First-principles data

compound, symmetry, system, theory, calculated Eg [eV], experiment
Rb2SeCl3I3, R3m, -, HSE06@PBE, 2.16, -
ZnGe4S5, #139, at 4 GPa, WC, 0.00, -
Nb3Se4S2, -, atomically thin sheet, DFT-PBEsol, 0.00, -
In2GaAlO6, #187, -, GW (G0W0 from PBE), 3.07, -
Ga2AlAs3, #156, +2.4% biaxial strain in the (0001) plane, DFT-r2SCAN, 0.76, -
sodium tetrathiophosphate, #114, at 6 GPa, DFT-PBEsol, 1.78, "Na3PS4 (P-421c) at ambient pressure: band gap 4.05 eV (powder, UV-vis diffuse reflectance)"
Cs4GaNbCl12, #166, -, HSE03, 1.55, -
YAlO3, R32, -, WC, 4.13, -
Ga3Al3As5Sb, #156, +2% biaxial strain in the (0001) plane, DFT (LDA), 0.00, -
ordered Ge0.0625Si0.9375, #38, "+1.5% biaxial strain in the (010) plane, other dimensions held", PBE0@PBE, 1.77, -
Rb3K3Au2O2, P-4m2, +2.4% uniaxial strain along [110], DFT-r2SCAN, 0.43, -
hafnium germanate, #115, -, DFT-PBE, 0.89, -
cubic perovskite lead zirconium oxide, -, -, rSCAN, 2.78, -
wurtzite cadmium monoxide, -, +2% biaxial strain in the (0001) plane, WC, 0.00, unstrained CdO (phase not stated): band gap 0.84 eV (indirect)
SnTi2SiO8, #35, -, HSEsol, 3.33, -
Ba2PCl, #166, +4.5% uniaxial strain along [1-100], HSE06@PBE, 1.63, -
Sn2GeSiO8, P3, -, HSE06@PBE, 4.50, -
RuRh, #5, -0.5% biaxial strain in the (010) plane, DFT (LDA), 0.00, -
TiS2, P63/mmc, -0.5% uniaxial strain along [0001], rVV10, 0.00, "unstrained TiS2 (C6 (CdI2 type), P-3m1): optical gap 0.7 eV (298 K, near-stoichiometric, slightly Ti-rich)"
VTiCN, #123, -1% uniaxial strain along [001], PW91, 0.00, -
AlB2N2Sb, #8, -, DFT-HSE06, 0.72, -
Sc2Se2Te, -, "atomically thin sheet, +3.6% biaxial strain in its plane", PBE+SOC, 1.13, -
TlGeI3, #160, +0.8% uniaxial strain along [0001], GW (G0W0 from PBE), 1.51, -
LiCuBr2, #115, -, GW (G0W0 from PBE), 3.12, -
zinc germanium dinitride, #160, +2% uniaxial strain along [0001], PBE+D3, 0.00, unstrained ZnGeN2 (Pna21): band gap 3.3 eV (approximate value)
Mg2GeHfO6, #9, -, HSE06@PBE, 4.97, -
Mg2CdCaSe4, Cm, +3% biaxial strain in the (001) plane, HSE06@PBE, 2.57, -
InGaAlP3, P3m1, P3m1 order with 17% unlike pairs, PBE0@PBE, 2.43, -
ordered Sn0.3Ge0.4Si0.3, #8, -3% biaxial strain in the (001) plane, DFT-PBEsol, 0.00, -
LuSc2N3, #71, +2.4% uniaxial strain along [001], DFT-HSE06, 0.87, -
ordered Ge0.25Si0.75O2, #47, -1.5% uniaxial strain along [001], DFT-PBEsol, 4.04, -
Ba2TiSnO6, P4/mmm, -2% biaxial strain in the (110) plane, DFT (LDA), 1.84, -